Simulation summary

Crystal  Symmetry  Case  Method  Result  measured
monoclinic ZrO2  -  under an applied pressure of 16 GPa  PBEsol  lattice constant a 4.928 Å; lattice constant b 5.202 Å; lattice constant c 4.935 Å; density 6.505 g/cm³; mean distance to the nearest neighbour 2.030 Å; shortest distance from O to its first shell of neighbours 2.004 Å  ZrO2 (P21/c): a = 5.147, b = 5.204, c = 5.313 Å (X-ray powder diffraction, on the paper's own axes); ZrO2 (monoclinic, P21/c) at ambient pressure: density = 5.89 g/cm³ (298 K)
Fe2Co  Fmmm  -0.75% biaxial strain in the (010) plane  PBEsol  lattice constant a 2.768 Å; lattice constant b 3.989 Å; lattice constant c 11.78 Å; density 8.710 g/cm³; mean distance to the nearest neighbour 2.396 Å; shortest distance from Co to its first shell of neighbours 2.396 Å  -
Au3Cu3Sn2  Pm, monoclinic  -  PBE  lattice constant a 5.825 Å; lattice constant b 4.506 Å; lattice constant c 5.825 Å; density 12.11 g/cm³; mean distance to the nearest neighbour 2.724 Å; β of the conventional cell 114.0 °  -
ordered Si0.5Ge0.25Sn0.25  P3m1, trigonal  -  r2SCAN  lattice constant a 4.030 Å; lattice constant c 13.60 Å; density 4.296 g/cm³; mean distance to the nearest neighbour 2.461 Å; shortest distance from Sn to its first shell of neighbours 2.583 Å; longest distance from Sn to its first shell of neighbours 2.710 Å  -